compound, space group, system, method, remark, result, lab value
hexagonal perovskite Ba₅Nb₄O₁₅, -, "Au_Nb center (6-fold site), 1 in 4", hybrid DFT (HSE06), -, calculated maximum gap around the Fermi energy 3.124 eV; calculated electronic gap between occupied and empty levels 3.124 eV, "undoped Ba5Nb4O15 (P-3m1): band gap = 3.78 eV (powder, diffuse reflectance)"
MnFeGe, P-62m, "neutral Ge vacancy (next to 6 Fe and 3 Mn), 27-atom cell", DFT (PBEsol), -, DOS near E_F (about ±0.4 eV) 0.884 states/eV per atom; spin polarisation in the vicinity of the Fermi level -15.04 %; total magnetic moment per cell 42.76 μB; highest spin magnetic moment among all atomic sites 2.877 μB, -
Cd₂PbTe₃, Pmn2₁, "Sn_Pb center, 1 in 4", HISS, -, calculated maximum gap around the Fermi energy 1.913 eV; calculated electronic gap between occupied and empty levels 1.913 eV, -
CsLiRbSb, P2₁/m, -, PET-MAD-S 1.6+D3(BJ) (machine-learned potential), -, formation energy from the elements -0.60 eV atom⁻¹, -
CaPd6As4, P-6m2, "Zn substituting for As (9-fold site), 1 in 12", DFT (PBEsol), -, ΔE_sub -0.60 eV, -
PTe₂Ti₂, R3̄m, -, PET-OMAD-S (machine-learned potential), doubtful: it includes the strain energy of another functional's geometry, formation energy from the elements -0.96 eV atom⁻¹, -
Cu₃O₅Sr₂, Cmmm, -, DFT (PBEsol), -, formation energy from the elements -1.54 eV atom⁻¹, -
rhombohedral CuLaO₃, -, "Gd_La center, 1 in 8", PBEsol+DMFT, -, maximum dynamically screened moment of a d shell in the paramagnetic state 0.110 μB; maximum short-time (τ = 0) d-shell moment 0.942 μB, -
CuPt₄, I4/m, "(110) surface plane, 8.6 Å film", CHGNet 0.3.0 (machine-learned potential), -, surface energy 1.45 J/m^2, -
RuSn₂, I4/mcm, "Pt_Ru center, 1 in 8", DFT (r2SCAN), -, DOS near E_F (about ±0.4 eV) 0.543 states/eV per atom, -
Ni₃Sr₂, Immm, "(100) surface plane, 6.3 Å film", BLYP, -, vacuum work function 1.40 eV, -
Mo3VSe3Te5, P3m1, "Ga substituting for Mo (site 2 of 3), 1 in 9", rVV10, -, lattice parameter a 3.539 Å; unit cell dimension c 27.47 Å; average of the 6 shortest interatomic distances from the doping site 2.768 Å; lattice volume change on a per-atom basis 1.782 %, -
PtSi, -, "(101) film, about 8 Å thick, with Co for the outermost Pt", optB86b-vdW, -, DOS near E_F (about ±0.2 eV) 0.576 states/eV per atom, -
Bi₃Se₄, R3̄m, "Sn_Bi center (site 2 of 2), 1 in 12", DFT-LDA, -, DOS near E_F (about ±0.4 eV) 0.318 states/eV per atom, -
InRhBr6, C2, -, TASK, doubtful, harmonic mean of the directional hole effective masses 2.241 m₀, -
B₃NbSc, Cmcm, "V_Nb⁰ center, 50-atom cell, from the pure elements", hybrid DFT (HSE06), doubtful: it includes the strain energy of another functional's geometry, ΔE_f 5.76 eV, -
Cr₂V₃W₃, Immm, "(010) surface plane, 6.4 Å film", DFT (PBEsol), -, surface energy 3.40 J/m^2, -
chalcopyrite AgAlSe₂, -, "Pd_Ag center, 1 in 10", DFT (r2SCAN), -, ΔE_sub 0.80 eV, -
CoCuPdSn, P3m1, "(112̄0) surface plane, 5.8 Å film", DFT (r2SCAN), -, calculated energy band gap 0.00 eV, -
InGaS2, I4/mcm, -, r2SCAN+D4, "doubtful: the average over energy may be far from the value at the Fermi level itself, and can even change the other way", DOS near E_F (about ±0.4 eV) 0.079 states/eV per atom, -
Hf₃S₈V, P2/m, "Ta_Hf center (site 1 of 3), 1 in 6", r2SCAN+D3(BJ), -, DOS near E_F (about ±0.4 eV) 0.305 states/eV per atom; spin polarisation in the vicinity of the Fermi level 57.52 %; total magnetic moment per cell 2.439 μB; highest spin magnetic moment among all atomic sites 1.324 μB, -
Mg₃Ru₂Y₄, P2/m, "Ru_Mg⁰ center (10-fold site), 36-atom cell, from the pure elements", r2SCAN+SOC, doubtful: it includes the strain energy of another functional's geometry, ΔE_f 0.33 eV, -
AgIn3, Pm-3m, "Mg substituting for In (10-fold site), 1 in 18", DFT (r2SCAN), -, lattice parameter a 6.705 Å; average of the 10 shortest interatomic distances from the doping site 3.143 Å; lattice volume change on a per-atom basis -0.818 %, -
AgMnO2, C2/m, "(100) surface, 10.7 Å film", DFT (PBEsol), not the ground state, net magnetic moment μ 1.00 μB per atom, -
In7N2PAs4, Imm2, "neutral P interstitial, 28-atom cell", DFT (r2SCAN), -, calculated electronic gap between occupied and empty levels 0.000 eV, -
VSnS2Se2, P2/m, "sheet, 1 layer", vdW-DF-C09, -, net magnetic moment μ 0.15 μB per atom, -
delta′-NTi₂, I4₁/amd, -, hybrid DFT (HSE06), -, DOS near E_F (about ±0.4 eV) 0.315 states/eV per atom, -
In₄PdSr, Cmcm, -, hybrid DFT (HSE06), -, atomic volume 24.8 Å³/atom, -
Mn₂Pt₉W, P4/mmm, "V_Mn⁰ center, 24-atom cell, from the pure elements", DFT (r2SCAN), -, ΔE_f 2.77 eV, -
NbSi, P213, "(001) surface, 7.5 Å film", HSE12s+SOC, -, DOS near E_F (about ±0.2 eV) 0.458 states/eV per atom, -
Al₄GePt, P4/mmm, "(101) surface plane, 10.3 Å film", HISS+SOC, doubtful: it includes the strain energy of another functional's geometry, surface energy 1.00 J/m^2, -
Ge8Si5C3, Cm, "neutral Ge-on-C antisite (site 1 of 3), 48-atom cell, from the pure elements", r2SCAN+rVV10, -, ΔE_f -1.80 eV, -